Computed values

Calculations on cryolite-type sodium hexafluoronickelate(III) with r2SCAN yield a cell volume per atom of 12.0 Å³/atom. Experiment gives it a volume of 12.11 Å³/atom (diffraction).